Calculated properties

* Cu5Zn2 [R-3m], (11-20) surface, 6.6 Å film: GGA-PBE γ_surf 1.3 J m-2
* NaLiNb2O6 [R3], neutral interstitial Li, 40-atom cell, from the pure elements: MACE-MPA-0+D3(BJ) (machine-learned potential) defect formation energy -2.0 eV
* NaAlGe [P4/nmm]: GGA-PBE DOS within ~0.4 eV of EF 0.162 states/eV per atom
* TaB [Cmcm]: GGA-PBEsol DOS within ~0.2 eV of EF 0.212 states/eV per atom, average Fermi velocity 6.338 10⁵ m/s
* Al3Ag [Pm-3m], (111) surface, 9.3 Å film: GGA-PBEsol work function Φ 4.1 eV
* MoGeSi [I4mm], neutral Ge monovacancy, 27-atom cell: GGA-PBEsol DOS within ~0.4 eV of EF 0.395 states/eV per atom
* NbCrC(100) surface [P4/nmm], 7.7 Å film: GGA-PBEsol γ_surf 3.5 J m-2
* NiCu6 [C2/m]: EAM (force field) lowest zone-center optical phonon frequency (negative if imaginary) 104.1 cm⁻¹
* ScGaAlN3 [P3m1], (11-20) surface, 6.4 Å film: GGA-PBEsol mean nearest-neighbour (NN) spacing 1.887 Å, film thickness (nucleus to nucleus) 5.173 Å, shortest interatomic contact 1.808 Å
* Fe6Co5Ni [Cmmm]: r²SCAN volume 11 Å³ per atom
* SrZrAg2Ga2(100) surface [Imm2], 6.4 Å film: r²SCAN (remark: doubtful: it includes the strain energy of another functional's geometry) γ_surf 1.2 J m-2
* beta-cristobalite SiO2 [I-42d], (110) surface, 8.8 Å film: HSEsol EA 4.1 eV [observed: SiO2 (amorphous): electron affinity = 0.9 eV (298 K)]
* CoPdGeSi(001) surface [P21], 4.7 Å film: GGA-PBEsol γ_surf 1.3 J m-2
* Si5CGe4(11-20) surface [R3m], 7.5 Å film: GGA-PBEsol γ_surf 0.9 J m-2
* KSn2Cl5 [I4/mcm]: r²SCAN theoretical maximum gap around the Fermi energy 3.252 eV, theoretical energy separation between the highest filled and lowest empty states 3.252 eV
* Ta6AlSiC4 [P-6m2]: GGA-PBE cell parameter a 3.122 Å, c-axis lattice parameter 18.73 Å
* Hg2PI [R3m], free-standing 2D crystal, 2 layers: PBE+D3(BJ) mean nearest-neighbour (NN) spacing 2.620 Å, thickness between the outermost atoms 11.93 Å, average interlayer spacing 7.701 Å
* sulvanite-type Cu3TaSe4 [P-43m], neutral Se monovacancy, 32-atom cell: HSEsol theoretical maximum gap around the Fermi energy 2.201 eV, theoretical energy separation between the highest filled and lowest empty states 2.201 eV [observed: undoped Cu3TaSe4 (sulvanite, P-43m): band gap = 2.35 eV]
* InGaAlAs3(11-20) surface [P3m1], 8.2 Å film: r²SCAN EA 3.9 eV
* NiCuAl2 [Cm]: GGA-PBE DOS within ~0.4 eV of EF 0.264 states/eV per atom, Hill-averaged shear modulus GH 59.12 GPa, modulus of elasticity (Hill average) 154.7 GPa, Poisson's ratio (Voigt–Reuss–Hill average) 0.308
* cubic perovskite CaRuO3: MACE-MPA-0 (machine-learned potential) volume 12 Å³ per atom [observed: CaRuO3 (Pnma): volume = 11.29 Å³/atom (diffraction)]
* SnGeSi8 [P1]: r²SCAN (remark: doubtful) electron band mass 0.26 m₀
* Si5Ge2C [P-42m]: DFT-LDA polycrystalline transverse sound velocity 4.502 km/s, Debye characteristic temperature from elastic data 575.1 K
* CoCu2 [Fm-3m], Ru substituting for Co, 12.5% Ru: GGA-PBEsol cell parameter a 5.462 Å, ⟨dNN⟩ (dopant site, 8-fold coordination) 2.442 Å, volume change per atom 1.626 %
* SnPtTe4(110) surface [Imma], 8.5 Å film: GGA-PBEsol γ_surf 0.3 J m-2
* cubic perovskite BaRuO3 [Pm-3m]: GGA-PBE (remark: doubtful) highest spin moment of any atom 0.976 μB
* WN [P63mc]: PET-OMat-S (machine-learned potential) volume 12 Å³ per atom [observed: WN (P-6m2): volume = 10.23 Å³/atom (diffraction)]
* ZrPtS2Se2 [Pm]: MACE-MPA-0+D3(BJ) (machine-learned potential) compression modulus 49 GPa
* TiNbCN [P4/mmm], W at the Nb position, 1 in 8: PET-OMAD-S (machine-learned potential) energy of substitution 1.7 eV
* Pt7Au [Fm-3m]: r²SCAN DOS within ~0.4 eV of EF 1.220 states/eV per atom
* 2H-WSe2 [P63/mmc], neutral Se interstitial, under +0.5% of biaxial strain in the (0001) plane, 24-atom cell, W-rich: rev-vdW-DF2 defect formation energy 4.8 eV
* HfTiSi2(100) surface [Pmn21], 5.6 Å film: AM05 theoretical band-gap energy 0.0 eV